Simulation summary

HfMoVC₂ [R3m] by DFT-PBEsol (remark: without LO-TO splitting) → top optical phonon 674 cm⁻¹
AlB2-type scandium diboride, at 3 GPa by DFT-PBEsol → resistivity at 300 K 7 μΩ cm [experiment: ScB2 (P6/mmm) at ambient pressure: resistivity = 55 μΩ cm]
Sn3PbTe4 [Pm-3m] by DFT-PBEsol → shear modulus (Hill average) 30.02 GPa, Young's modulus (Hill average) 74.35 GPa, highest zone-centre vibration of the computed cell 95.54 cm⁻¹, energy of mixing from PbTe and SnTe in the Fm-3m structure 5.313 meV/atom, Poisson's ratio (Hill average) 0.238, longitudinal speed of sound in a polycrystal 3.521 km/s
B₂NP [P4̄m2], -1% biaxial strain in the (001) plane by MS2 → hole mass (harmonic mean over directions) 0.346 m_e
Cu₃Al₂GaO₆ [C2/m] by r²SCANh → theoretical band gap 2.9 eV
loellingite iron diarsenide by DFT (r2SCAN) → mean electron mass 1.33 electron masses
indium monochloride [Fm3̄m] by DFT-PBEsol → mean electron mass 0.25 electron masses
GaAlN2 [P4/mmm], -3% uniaxial strain along [001], other dimensions held by optB88-vdW → energy relative to the unstrained cell 10.32 meV/atom, uniaxial stress, positive in tension -12.73 GPa
L10 PdAg [P4/mmm] by DFT (r2SCAN) → resistivity from phonons at 300 K (in the basal plane) 2.090 μΩ cm, resistivity from phonons at 300 K (along c) 2.001 μΩ cm, electron-phonon coupling constant λ 0.109, electrons' mean free path at 300 K 54.83 nm
NaScS₂ [R3̄m] by DFT-PBEsol → shear modulus (Hill average) 36.58 GPa, Young's modulus (Hill average) 90.14 GPa, elastic constant C11 122.1 GPa, elastic constant C12 31.79 GPa, elastic constant C13 29.39 GPa
half-Heusler HfPtGe by DFT (r2SCAN) → mean electron mass 1.00 electron masses
dilithium cyanamide [I4/mmm], +1.8% shear strain between [100] and [001] by DFT (LDA) → energy relative to the unstrained cell 0.040 meV/atom, shear stress 0.078 GPa
NaCl-type sodium hydride, at 3 GPa by DFT (r2SCAN) → volume 12 Å³ per atom [experiment: NaH (Fm-3m) at ambient pressure: volume = 14.53 Å³/atom (diffraction)]
ordered CuIn₀.₅Ga₀.₅Te₂ [I4̄] by DFT-PBEsol → theoretical band gap 0.2 eV [experiment: CuIn0.5Ga0.5Te2 (alloy, I-42d): band gap = 1.27 eV (film, optical absorption)]
beryllium molybdate [F4̄3m] by DFT-PBEsol (remark: without LO-TO splitting) → top optical phonon 1041 cm⁻¹
CsSn [Cmcm] by DFT-PBEsol → lowest optical phonon at the zone centre (negative if imaginary) 32.57 cm⁻¹
ordered Mg₀.₅Hg₀.₅S [P4̄m2] by PET-MAD-S 1.6+D3(BJ) (machine-learned potential) → lowest optical phonon at the zone centre (negative if imaginary) 53.07 cm⁻¹
PbGe [F4̄3m] by DFT (LDA) (remark: without LO-TO splitting) → top optical phonon 194 cm⁻¹
Ti₄C₃N [Pm3̄m] by DFT (r2SCAN) (remark: doubtful: it includes the strain energy of another functional's geometry) → energy of mixing from TiC and TiN in the Fm-3m structure -36.05 meV/atom
ordered Ga₀.₅Al₀.₅P [P3m1] by PET-OMat-S (machine-learned potential) → volume 21 Å³ per atom
zincblende boron monophosphide, at 20 GPa by GFN1-xTB (tight binding) → hole mass (harmonic mean over directions) 0.245 m_e
zinc-blende InP [F-43m], -0.5% biaxial strain in the (001) plane by PBEsol on HSE06 bands with spin–orbit coupling → electron mobility at 300 K (mean over directions) 3727 cm²/(V s), electron mobility at 300 K (in the strained plane, on average) 3729 cm²/(V s), electron mobility at 300 K (normal to the strained plane) 3724 cm²/(V s), hole mobility at 300 K (mean over directions) 184.8 cm²/(V s), hole mobility at 300 K (in the strained plane, on average) 194.3 cm²/(V s), hole mobility at 300 K (normal to the strained plane) 165.9 cm²/(V s) [experiment: unstrained InP (F-43m): electron mobility = 5400 cm²/(V s) (300 K, handbook's upper value for pure samples), hole mobility = 150 cm²/(V s) (low-field)]
hexagonal cadmium monosulfide, at 6 GPa by DFT-PBEsol → hole mass (harmonic mean over directions) 0.333 m_e, shear modulus (Hill average) 11.26 GPa, Young's modulus (Hill average) 32.38 GPa, elastic constant C11 102.2 GPa, elastic constant C12 83.42 GPa [experiment: CdS (hexagonal (6mm), P63mc) at ambient pressure: C12 = 52.1 GPa (single crystal); CdS (hexagonal, P63mc) at ambient pressure: shear modulus = 15 GPa (293 K, polycrystal average from single-crystal data), Young's modulus = 42 GPa (polycrystal, 293 K), C11 = 85.65 GPa (single crystal, 298 K); CdS (wurtzite, P63mc) at ambient pressure: hole mass = 0.8 m_e]
B2 TiRu [Pm3̄m] by DFT-PBEsol → electron-phonon coupling constant λ 0.140, electrons' mean free path at 300 K 34.12 nm